Compound & Symmetry & System & Theory & Remark & Result & lab value \\
\hline
V$_8$N & P4$_2$/mnm & (100) slab, top layer V, then V and 2 V & r2SCAN meta-GGA & - & mean tensile surface stress (τ$_{11}$ + τ$_{22}$)/2 3.0 N/m & - \\
ScPd2Ga & Fm-3m & dilute Cu solute & r2SCAN meta-GGA & it replaces Pd & enthalpy of dissolution per solute atom at saturation 0.18 eV; ΔV -2.4 Å³ per solute atom & - \\
HfO2 & Pca21 & Al on Hf's site next to Al on Hf's site & HSE06 hybrid DFT & the host may rearrange around Al_Hf–Al_Hf(0); the host may rearrange around Al_Hf(+1) & complex binding energy (isolated defects minus complex) for Fermi level at the host's own trapped hole's level 1.07 eV & - \\
antiperovskite Co$_3$MgC & Pm$\bar{3}$m & (110) slab, top layer a half-occupied layer of Co, then MgCoC & r2SCAN meta-GGA & - & displacement of surface cobalt atoms away from the middle of the slab -0.12 Å & - \\
VSrO$_3$ & P2$_1$/m & - & r2SCAN+U & - & average volume per atom 15.2 Å^3/atom & VSrO3 (Pm-3m): volume = 11.35 Å³/atom (diffraction) \\
rutile (titanium dioxide) & - & point defect Au$_{\mathrm{Ti}}$ & r2SCAN with HSE06 band edges & further charges may be stable & no-phonon line energy for electron trapping by the defect in charge state +1 1.72 eV; d$_{FC}$ (electron capture, initial charge state +1) 0.78 eV; mean phonon energy ħω for electron capture at q = +1 77 meV; lower bound on the Huang–Rhys factor S for electron capture in charge state +1 10.1; classical energy barrier to non-radiative electron capture by the defect in charge state +1 0.28 eV; emission maximum assuming radiative electron capture by a center of charge +1 0.93 eV & - \\
CdMg$_2$TeSe$_2$ & Cmc2$_1$ & (100) slab, top layer MgSe, then MgSe, from the bulk band edges & r2SCAN+rVV10 & - & IP 6.26 eV & - \\
Ti$_3$Mg$_2$O$_8$ & C2/m & (31$\bar{1}$) slab, top layer O, then O and TiO & r2SCAN meta-GGA & - & surface energy σ 0.82 J/m^2 & - \\
Ca2Ge & Fm-3m & Ga on Ge's site & HSE06 hybrid DFT & - & (+/0) defect level above the top of the valence band 0.50 eV; (+/0) defect level below the bottom of the conduction band 0.53 eV; (0/-) defect level above the top of the valence band 0.87 eV; (0/-) defect level below the bottom of the conduction band 0.16 eV & - \\
SnAlZn$_2$Rh$_4$ & P4/mmm & (101) slab, top layer 2 Zn, then 2 Rh and, on the other side, top layer 2 Rh, then AlSn & r2SCAN meta-GGA & - & γ$_{avg}$ 2.12 J/m^2; mean tensile surface stress τ (in-plane average) 1.8 N/m & - \\
copper(I) tetrachloroaluminate (CuAlCl$_4$) & P$\bar{4}$2c & point defect Mg$_{\mathrm{Al}}$, in the growth limit that most favours this defect & r2SCAN with HSE06 band edges & further charges may be stable & defect formation energy ΔH$_D$,q (q = 0, E$_F$ = E$_V$) 0.95 eV; defect formation energy ΔH$_D$,q (q = -1, E$_F$ = E$_V$) 2.39 eV & - \\
rocksalt yttrium arsenide & Fm$\bar{3}$m & dilute Al impurity & r2SCAN meta-GGA & it replaces Y; with a chemical potential of -3.63 eV for the replaced atom & solution energy E$_{sol}$ (elemental solute reference) 0.59 eV & - \\
NiSi3P4 & I-42m & (110) surface, ending in NiSiP2 over Si2P2, from the bulk band edges & r2SCAN meta-GGA & - & IP 5.28 eV & - \\
Ba4In2Te2Se5 & P4/mbm & Se on Te's site, in the growth that favours it most & r2SCAN+rVV10 with HSE06 band edges & further charges may be stable & formation energy with the Fermi level at midgap 0.01 eV & - \\
yttrium tetraboride (YB$_4$) & P4/mbm & dilute point defect Ta$_{\mathrm{Y}}$ & r2SCAN meta-GGA & with a chemical potential of -3.23 eV for the replaced atom & solution energy E$_{sol}$ (elemental solute reference) 0.82 eV & - \\
Sr$_2$Sc$_2$B$_4$O$_{11}$ & P$\bar{1}$ & point defect Be$_{\mathrm{B}}$, atomic position 2i: 0.15, 0.84, 0.9 & r2SCAN with HSE06 band edges & further charges may be stable & (0/-) defect level above the top of the valence band 1.25 eV; (0/-) defect level below the bottom of the conduction band 5.22 eV & - \\
Y3Cu3Sb4 & I-43d & Zr on Y's site, in the growth that favours it most & r2SCAN with HSE06 band edges & - & defect formation energy ΔH$_D$,q (q = +1, E$_F$ = E$_V$) 0.29 eV; defect formation energy ΔH$_D$,q (q = 0, E$_F$ = E$_V$) 0.91 eV & - \\
NbN & I41md & (001) surface, ending in Nb over N, from the bulk band edges & HSE06 hybrid DFT & - & electron affinity χ 4.40 eV & - \\
TiBa$_4$N$_4$ & P$\bar{1}$ & point defect O$_{\mathrm{N}}$, atomic position 2i: 0.46, 0.18, 0.13 & r2SCAN with HSE06 band edges & - & emission linewidth at 300 K for hole capture by the 0 charge state 0.36 eV & - \\
2H-WS2 & P63/mmc & interstitial Co & r2SCAN+rVV10 with HSE06 band edges & - & emission linewidth at 300 K for hole capture by the -1 charge state 0.18 eV & - \\
Zr4CN3 & Pm-3m & neutral Zr vacancy, site 1a at 0 0 0, Zr-rich & r2SCAN meta-GGA & - & defect formation energy (no ionic relaxation) 4.17 eV; change in total magnetization 0.0 Bohr magnetons & - \\
HZO (HfZrO$_4$) & Pc & (Sr$_{\mathrm{Hf}}$–Si$_{\mathrm{Hf}}$) defect complex, chemically ordered alloy & HSE06 hybrid DFT & shallow levels aren't counted & q$_{min}$ (most negative stable charge) -2 e & - \\
NiAs-type scandium monotelluride & - & migration of the Sc interstitial, path: the easiest & r2SCAN+rVV10 on a learned potential's paths & - & E$_m$ 0.98 eV & - \\
ScAt$_3$ & C2/m & - & r2SCAN+rVV10 & - & calculated band-gap energy 1.85 eV & - \\